Computed values

r²SCAN+SOC predicts that a neutral Sn-site vacancy in AgSnBi in No. 166 (24-atom cell, from the pure elements) (remark: doubtful: it includes the strain energy of another functional's geometry) has a defect formation energy of 0.95 eV.
DFT-LDA predicts that tausonite (SrTiO$_3$) has a shear modulus (Hill average) of 124.5 GPa, a Young's modulus (Hill average) of 309.7 GPa, an elastic constant C11 of 381.4 GPa, an elastic constant C12 of 110.9 GPa, an elastic constant C44 of 117.9 GPa and a Poisson's ratio (Hill average) of 0.243. In experiments on it, the shear modulus is 116.78 GPa (perovskite, cubic, 298 K, Hill average of single-crystal constants, ultrasonic pulse), the Young's modulus is 285 GPa, the C11 is 318.1 GPa (single crystal, 293 K, ultrasonic), the C12 is 100.64 GPa (cubic, single crystal, 298 K), the C44 is 127 GPa (cubic) and the Poisson's ratio is 0.23.